DFT results

According to hybrid DFT (HSE06), Sr3GaSb3 in P21/c has a theoretical widest gap near the Fermi level of 0.829 eV and a theoretical gap between filled and empty levels of 0.829 eV.
As measured, undoped Cu2ZnGeS4 (stannite, I-42m) has a band gap of 2.25 eV (300 K, direct). According to hybrid DFT (HSE06), substitutional Nb on the Ge site (Nb_Ge) in stannite-type CZGS (1 in every 5 substituted) has a theoretical widest gap near the Fermi level of 1.371 eV, a theoretical gap between filled and empty levels of 1.371 eV, a net spin moment of the cell of 1 μB and a largest spin moment on one atom of 0.651 μB.
When La3Au3Sb4 (I-43d) is measured, the band gap is 0.15 eV (polycrystal, optical reflectivity). At the hybrid DFT (HSE06) level, La3Au3Sb4 in I-43d shows a theoretical widest gap near the Fermi level of 0.914 eV and a theoretical gap between filled and empty levels of 0.914 eV.
According to r²SCAN+rVV10, a neutral Cd vacancy (V_Cd) (site 1 of 2) in CdZnS₂ (cadmium zinc sulfide) in Cm (supercell of 32 atoms) (remark: doubtful: the moment doesn't fit the electron count, so bands are partly filled on this k-mesh) has a theoretical widest gap near the Fermi level of 1.859 eV and a theoretical gap between filled and empty levels of 0.000 eV.